DFT results

When SrRu2IrGa4 (space group #166) is calculated with hybrid DFT (HSE06), the N(E) within ~0.4 eV of E_F is 0.406 states/eV per atom. When Nb3Ni5Sb5 (space group #5) is calculated with HISS+SOC (remark: doubtful), the conduction-band effective mass is 0.79 m_0. When gold replacing silicon in 1T-silicon ditelluride (5.56% Au substitution) is calculated with rev-vdW-DF2, the N(E) within ~0.4 eV of E_F is 0.484 states/eV per atom. In the lab, Li3As (P63/mmc) shows a volume of 16.27 Å³/atom (diffraction). We ran PBEsol+D3(BJ) on lithium arsenide (Li3As) (space group #71) and found that its atomic volume is 13.2 Å³/atom.